AlFeLa2O6 in R-3, No. 148, neutral La(Fe) defect, 40-atom supercell; DFT-HSE06 (remark: not the ground state); calculated largest Eg near the Fermi energy: 3.324 eV; calculated electronic gap between occupied and empty levels: 3.324 eV; total spin magnetic moment of the cell: 3 μ_B; max. atomic spin moment ms: 1.030 μ_B
montroydite (HgO), S(O) defect, 1 of 16 replaced; r²SCAN+D3(BJ); calculated largest Eg near the Fermi energy: 1.429 eV; calculated electronic gap between occupied and empty levels: 1.429 eV; vs expt.: undoped HgO (Pnma): band gap = 2.2 eV
GeSi2O6 in C2/c, No. 15; DFT-PBEsol; calculated largest Eg near the Fermi energy: 4.580 eV; calculated electronic gap between occupied and empty levels: 4.580 eV
chalcopyrite AgInSe2 in I-42d, V substituting for In, 1 in 8; HSE03; calculated largest Eg near the Fermi energy: 1.099 eV; calculated electronic gap between occupied and empty levels: 1.099 eV; total spin magnetic moment of the cell: 2 μ_B; max. atomic spin moment ms: 1.912 μ_B; vs expt.: undoped AgInSe2 (I-42d): band gap = 1.18 eV
Ga2S3 in I4_1md, No. 109, Al(Ga) defect, 1 of 16 replaced; PBEsol+D3; calculated largest Eg near the Fermi energy: 2.716 eV; calculated electronic gap between occupied and empty levels: 2.716 eV; vs expt.: undoped Ga2S3 (Cc): band gap = 2.8 eV
BaB6 in Pm-3m; DFT-HSE06; calculated largest Eg near the Fermi energy: 0.416 eV; calculated electronic gap between occupied and empty levels: 0.416 eV
Fe2NaK3O8 in P-3m1, No. 164, Co(Fe) defect, 1 of 6 replaced; DFT-r2SCAN (remark: doubtful: the run may have ended in a false, metastable or unconverged electronic or spin state); calculated largest Eg near the Fermi energy: 0.705 eV; calculated electronic gap between occupied and empty levels: 0.000 eV
AlLa3BeS7 in P6_3, No. 173, Te(S) defect (site 1 of 3), 1 of 28 replaced; DFT-PBEsol; calculated largest Eg near the Fermi energy: 1.768 eV; calculated electronic gap between occupied and empty levels: 1.768 eV
Ga2ZnS4 in P-42m, No. 111, Ag(Zn) defect, 1 of 4 replaced; WC (remark: doubtful: the moment doesn't fit the electron count, so bands are partly filled on this k-mesh); calculated largest Eg near the Fermi energy: 1.681 eV; calculated electronic gap between occupied and empty levels: 0.000 eV
PdKRbBr4 in Pmmm, No. 47; DFT-r2SCAN; calculated largest Eg near the Fermi energy: 1.496 eV; calculated electronic gap between occupied and empty levels: 1.496 eV
α-cristobalite SiO2 in P41212; DFT-HSE06; calculated largest Eg near the Fermi energy: 7.401 eV; calculated electronic gap between occupied and empty levels: 7.401 eV; vs expt.: SiO2 (amorphous, fused silica): band gap = 9.0 eV (298 K)
GaAl3N4 in P21, Ge substituting for Ga, 1 in 4; DFT-PBEsol; calculated largest Eg near the Fermi energy: 3.179 eV; calculated electronic gap between occupied and empty levels: 0.000 eV; vs expt.: GaAl3N4 (alloy, P63mc): band gap = 5.2 eV (film, doped, 295 K, photoluminescence)